Calculated properties

LaScTe3 (space group P3m1) by HSE06 -> theoretical min. direct gap 1.814 eV
bismuth phosphate (space group Cmcm), (001) facet, slab thickness = 7.2 Å by HSE06@PBE -> theoretical min. direct gap 5.734 eV
aluminum monoselenide (space group C2/m), atomically thin sheet, 2-layer stack by r²SCAN+D4 -> theoretical min. direct gap 2.804 eV
cubic boron arsenide (space group F-43m), (110) facet, slab thickness = 15.3 Å by LDA -> theoretical min. direct gap 1.433 eV; vs lab value: bulk BAs (zinc blende, F-43m): smallest direct gap = 4.12 eV (300 K, spectroscopic ellipsometry)
AlGa2NP2 (space group Imm2) by PBE0@PBE -> theoretical min. direct gap 1.716 eV
anatase hafnium oxide, (100) facet, slab thickness = 6.0 Å by PBEsol -> theoretical min. direct gap 4.120 eV; vs lab value: bulk HfO2 (monoclinic, P21/c): smallest direct gap = 5.61 eV (powder, 300 K, diffuse reflectance)
ordered Sb2Se1.5Te1.5 (space group Pm), atomically thin sheet, 2-layer stack by HSE06 -> theoretical min. direct gap 0.885 eV
In2BPSb2 (space group P3m1), (11-20) facet, slab thickness = 8.4 Å by PBE+D3(BJ) -> theoretical min. direct gap 0.678 eV
tetragonal LaOCl (space group P4/nmm), (101) surface, 14.2 Å film by PBE -> theoretical min. direct gap 4.034 eV
ordered Ge0.25Si0.75 (space group R3m), (11-20) facet, d_slab = 15.5 Å, hydrogen termination by HSE06@PBE -> theoretical min. direct gap 1.437 eV
ordered Sb2Se0.5Te2.5 (space group C2/m) by GLLB-SC -> theoretical min. direct gap 0.184 eV
BeSnAs2 (space group R3m), (11-20) surface, 4.0 Å film by HSE06 -> theoretical min. direct gap 1.769 eV
scandium(III) sulfide (space group C2/m) by PBEsol -> theoretical min. direct gap 1.404 eV; vs lab value: Sc2S3 (Fddd): band gap = 2.53 eV (powder, diffuse reflection spectroscopy)
InSbSe3 (space group R3m) by LDA -> theoretical min. direct gap 0.495 eV; vs lab value: InSbSe3 (Pnma): band gap = 0.92 eV (optical measurement)
CaF2, (111) film, about 13 Å thick, with H for the outermost F by r2SCAN -> theoretical min. direct gap 5.461 eV
ZrSSe (space group Imma), (110) facet, slab thickness = 8.0 Å by HSE06@PBE -> theoretical min. direct gap 1.500 eV
3C-silicon carbide (space group F-43m), (110) facet, d_slab = 7.7 Å, hydrogen termination by HSE06@PBE -> theoretical min. direct gap 3.153 eV; vs lab value: bulk SiC (cubic, F-43m): smallest direct gap = 6.0 eV (300 K)
ferroelectric sodium nitrite, (010) facet, slab thickness = 8.2 Å by r2SCAN -> theoretical min. direct gap 2.175 eV; vs lab value: bulk NaNO2 (Imm2): optical gap = 3.22 eV (77 K, optical absorption onset)
GaAlO3 (space group R-3), (10-11) surface, 12.1 Å film by HSE06@PBE -> theoretical min. direct gap 4.568 eV; vs lab value: GaAlO3 (alloy, R-3c): band gap = 6.45 eV (film, XPS energy-loss onset)
lanthanum yttrium oxide (space group P3m1), (11-20) facet, slab thickness = 5.7 Å by PBE0@PBE -> theoretical min. direct gap 4.723 eV
berndtite (tin disulfide) (space group P-3m1), atomically thin sheet, 5-layer stack by PBE+D3(BJ) -> theoretical min. direct gap 1.665 eV; vs lab value: bulk SnS2 (CdI2 type, P-3m1): smallest direct gap = 2.88 eV (single crystal, forbidden direct transitions, optical absorption)
2H-germanium, (11-20) facet, d_slab = 12.0 Å, hydrogen termination by HSE06 -> theoretical min. direct gap 1.636 eV
ordered Sc0.6Al0.4N (space group C2/m), (100) facet, slab thickness = 8.8 Å by r2SCAN -> theoretical min. direct gap 1.210 eV
ordered AlP0.5As0.5 (space group R3m), (11-20) facet, slab thickness = 17.9 Å by HSE06 -> theoretical min. direct gap 2.163 eV
ordered Hf0.5Ti0.5O2 (space group P-421m), (100) facet, slab thickness = 4.7 Å by LDA -> theoretical min. direct gap 3.731 eV
aluminum niobate (space group Pbcn), (010) facet, slab thickness = 11.3 Å by PBEsol -> theoretical min. direct gap 2.797 eV
ordered Sn0.5Si0.5O2 (space group I-4), (100) facet, slab thickness = 5.3 Å by r²SCAN+D3(BJ) -> theoretical min. direct gap 3.129 eV
alpha-germanium selenide, atomically thin sheet, 3-layer stack by optB88-vdW -> theoretical min. direct gap 0.987 eV; vs lab value: GeSe (Pnma): smallest direct gap = 1.52 eV (nanostructure, 4 layers, diffuse reflectance)
CsGeBr2Cl (space group Cm) by HSE06@PBE -> theoretical min. direct gap 1.901 eV
In2Ga3As5 (space group Cm), (010) surface, 8.2 Å film by r2SCAN -> theoretical min. direct gap 1.395 eV; vs lab value: Ga0.6In0.4As (alloy, F-43m): band gap = 0.9 eV (polycrystal, direct, n-type, extrapolated to 0 K, optical absorption)
GeTiO4 (space group P-421m), (100) facet, slab thickness = 9.1 Å by r2SCAN -> theoretical min. direct gap 2.539 eV
SnZnAsSb (space group R3m), (11-20) facet, slab thickness = 10.6 Å by PBEsol -> theoretical min. direct gap 0.415 eV